Simulation summary

formula; space group; system; expt.; functional; result
Ag2CuAl; P2/m; -; -; PET-OMat-S (machine-learned potential); ΔHf -0.03 eV/atom
MgCd3Te4; P3m1; -; -; HSE; calculated direct band gap 1.834 eV
MgTe; F-43m; -1% uniaxial strain along [110]; unstrained MgTe (F-43m): band gap 3.6 eV; GGA-PBEsol; calculated Eg 2.31 eV
Sr2HfZrO6; Pm; -; -; GGA-PBEsol; Debye temperature ΘD from the average sound velocity 314.3 K
Hf2TiS5Se; Cm; -; -; TASK; direction-averaged hole mass mh (harmonic mean) 0.453 m₀
Mn2OsAl3; P4/mmm; -; -; MACE-MPA-0 (machine-learned potential); wavenumber of the lowest-lying optical phonon at the Brillouin zone centre (negative if imaginary) 106.7 1/cm
CaIn2O4; Fd-3m; on the lattice of CaY2O4; unstrained CaIn2O4 (orthorhombic, Pnma): band gap 3.88 eV (powder, diffuse reflectance); HSE; calculated Eg 2.99 eV
RbLi2YCl6; R-3; +3.6% shear strain between [0001] and [1-100]; -; TPSSh; calculated direct band gap 6.476 eV